{"compound": "platinum dibismuthide", "space_group": "I4/mmm, No. 139", "method": "MACE-MPA-0 (machine-learned potential)", "formation energy per atom [eV per atom]": -0.14}
{"compound": "ordered Sn0.75Si0.25S2", "system": "neutral vacancy on the S sublattice (V_S) (site 2 of 3) in a sheet, 24-atom cell, from the pure elements", "method": "PBEsol", "E_f [eV]": 1.49}
{"compound": "BaSrHfTiO6", "space_group": "I-4, No. 82", "method": "PBEsol", "static ε_r": 87.6}
{"compound": "SrCa3Zn2W2O12", "space_group": "P1", "method": "vdW-DF-C09", "E_mix (ref. Sr2ZnWO6 and Ca2ZnWO6, both P21/c) [meV per atom]": 8.912}
{"compound": "Y2ScGaN4", "space_group": "R3m, No. 160", "system": "(11-20) surface, 6.6 Å film", "method": "PBEsol", "γ_surf [J/m²]": 1.88}
{"compound": "ordered Sn0.5Si0.5O2", "space_group": "Cmmm, No. 65", "system": "(010) surface, 12.7 Å film", "method": "LDA", "electron affinity χ [eV]": 5.87}
{"compound": "YIn3", "system": "(111) film, about 10 Å thick, with Mg for the outermost In", "method": "WC", "calculated energy gap [eV]": 0.00}
{"compound": "lithium zinc nitride", "system": "(110) surface slab, about 10 Å thick", "method": "PBE", "E_vac − E_VBM [eV]": 3.74}
{"compound": "ε-titanium(II) oxide", "system": "(10-10) surface, 15.6 Å film", "method": "PBE+rVV10L+U", "remark": "doubtful: it includes the strain energy of another functional's geometry", "γ_surf [J/m²]": 2.08}
{"compound": "TiMoS2Te2", "space_group": "P3m1, No. 156", "system": "Sn replacing Ti (Sn_Ti), 1 in 4", "method": "PBE+D2", "remark": "doubtful: it includes the strain energy of another functional's geometry", "substitution energy [eV]": 3.04}
{"compound": "TaMoS4", "space_group": "Pmmn, No. 59", "system": "atomically thin sheet, 1 layer", "method": "PBE", "remark": "doubtful: it includes the strain energy of another functional's geometry", "formation energy per atom [eV per atom]": -0.97}
{"compound": "elemental rhodium", "system": "(111) surface, 10.9 Å film", "method": "PBEsol", "γ_surf [J/m²]": 2.44}
{"compound": "O'3-NaNiO2", "space_group": "C2/m", "system": "(100) surface, 10.0 Å film", "method": "r2SCAN", "γ_surf [J/m²]": 1.27}
{"compound": "ordered WS1.25Se0.75", "space_group": "Cm, No. 8", "system": "atomically thin sheet, 1 layer", "method": "HSE06@PBE", "calculated minimum vertical band gap [eV]": 2.356}
{"compound": "Y4AgHg2In", "space_group": "R-3m", "system": "(11-20) surface, 12.9 Å film", "method": "PET-MAD-S 1.6 (machine-learned potential)", "γ_surf [J/m²]": 1.04}
{"compound": "TiAu4", "space_group": "I4/m, No. 87", "system": "(110) surface, 9.1 Å film", "method": "PBE", "remark": "doubtful: it includes the strain energy of another functional's geometry", "γ_surf [J/m²]": 1.26}
{"compound": "γ-molybdenum monocarbide", "space_group": "P-6m2, No. 187", "method": "PBE", "average DOS within approximately ±0.2 eV of the Fermi level [states/eV per atom]": 0.210, "avg. Fermi velocity v_F [10⁵ m/s]": 5.672}
{"compound": "baddeleyite-type hafnium(IV) oxide", "system": "(010) surface, 5.2 Å film", "method": "LDA", "E_vac − E_VBM [eV]": 3.95}
{"compound": "Pb3ZrHf2O9", "space_group": "Amm2, No. 38", "method": "rSCAN", "electron effective mass m* [mₑ]": 0.35}
{"compound": "altaite (lead monotelluride)", "system": "Bi replacing Pb (Bi_Pb), 1 in 16", "method": "PBE", "remark": "doubtful", "substitution energy [eV]": 0.76}
{"compound": "B20 nickel monosilicide", "space_group": "P213, No. 198", "system": "(001) surface, 4.5 Å film", "method": "PBE", "WF [eV]": 4.73, "experiment": "NiSi (Pnma): work function 4.82 eV"}
{"compound": "Ba5P4", "space_group": "Pnma, No. 62", "method": "r2SCAN", "calculated energy gap [eV]": 1.14}
{"compound": "rhombohedral diantimony triselenide", "system": "atomically thin sheet, 1 layer", "method": "PBE+D3(BJ)", "E_vac − E_VBM [eV]": 5.38, "experiment": "Sb2Se3 (orthorhombic, Pbnm setting, Pnma): ionisation energy 5.13 eV ((100) face, XPS valence band edge and secondary electron cut-off)"}
{"compound": "theta-aluminum(III) oxide", "system": "(100) surface, 11.6 Å film", "method": "MS2", "electron affinity χ [eV]": 2.17, "experiment": "Al2O3 (phase not stated): electron affinity 1.92 eV"}